DFT results

## akermanite dicalcium magnesium disilicate
HSEsol results
remark: of the electrons alone, at long wavelengths
refractive index: 1.64
birefringence: 0.00794
expt.: refractive index 1.633 (akermanite, single crystal, at 589 nm, single listed index), size of the birefringence 0.006 (åkermanite)

## sphalerite zinc telluride, based on the r²SCAN-rVV10 crystal structure
r²SCAN+rVV10 with independent particles and G0W0's gap, at 589 nm results
refractive index: 2.87
birefringence: 0.000
expt.: refractive index 2.91 (cubic (-43m), at 700 nm)

## wurtzite AlN (P63mc)
PBE+D3 results
remark: of the electrons alone, at long wavelengths
refractive index: 2.12
birefringence: 0.0523
expt.: refractive index 2.15 (wurtzite, 300 K, infrared)

## villiaumite (sodium fluoride)
PBE+D3 results
remark: of the electrons alone, at long wavelengths
refractive index: 1.37
birefringence: 0.000
expt.: refractive index 1.34 (average index)

## chromia (R-3c)
revPBE results
remark: of the electrons alone, at long wavelengths
refractive index: 3.06
birefringence: 0.119
expt.: refractive index 2.551 (visible)

## calcite calcium carbonate
r²SCANh results
remark: of the electrons alone, at long wavelengths
refractive index: 1.60
birefringence: 0.161
expt.: refractive index 1.601 (calcite, at 589 nm, single value for anisotropic crystal), size of the birefringence 0.17 (calcite, single crystal, visible light)

## ilmenite NiTiO3 (R-3)
PBE+D3 results
remark: D3 may have made this false; of the electrons alone, at long wavelengths
refractive index: 2.96
birefringence: 0.0299

## Li2GeO3 (Cmc21), on the r2SCAN structure
r²SCAN with independent particles and r²SCAN's gap, at 589 nm results
refractive index: 1.76
birefringence: 0.0320
expt.: refractive index 1.73 (orthorhombic, at 589 nm)

## lithium hydride (Fm-3m), based on the r²SCAN-rVV10 crystal structure
r2SCAN results
remark: of the electrons alone, at long wavelengths
refractive index: 1.97
birefringence: 0.000
expt.: refractive index 1.9 (prism indices at 436-589 nm extrapolated to infinite wavelength)

## monazite neodymium phosphate
PBE0 results
remark: of the electrons alone, at long wavelengths
refractive index: 1.78
birefringence: 0.0664
expt.: refractive index 1.793 (monazite, at 589 nm, least principal value, natural mineral)

## Sr2InNbO6 (P21/c)
PBE+D3 results
remark: of the electrons alone, at long wavelengths
refractive index: 2.17
birefringence: 0.0109

## Ga2BaSi2O8 (C2/c)
r²SCAN+D3 results
remark: of the electrons alone, at long wavelengths
refractive index: 1.65
birefringence: 0.0173

## X2 phase yttrium orthosilicate, based on the r²SCAN-rVV10 crystal structure
r2SCAN results
remark: of the electrons alone, at long wavelengths
refractive index: 1.82
birefringence: 0.0288
expt.: refractive index 1.8 (monoclinic C, single crystal)

## kyawthuite (bismuth antimonate), based on the r²SCAN-rVV10 crystal structure
r2SCAN results
remark: of the electrons alone, at long wavelengths
refractive index: 2.24
birefringence: 0.103

## cubic potassium zinc fluoride
HSE06+D3 results
remark: of the electrons alone, at long wavelengths
refractive index: 1.48
birefringence: 0.000
expt.: refractive index 1.53 (at 589 nm)

## europium(III) tungstate (C2/c)
HSEsol results
remark: of the electrons alone, at long wavelengths
refractive index: 1.95
birefringence: 0.0405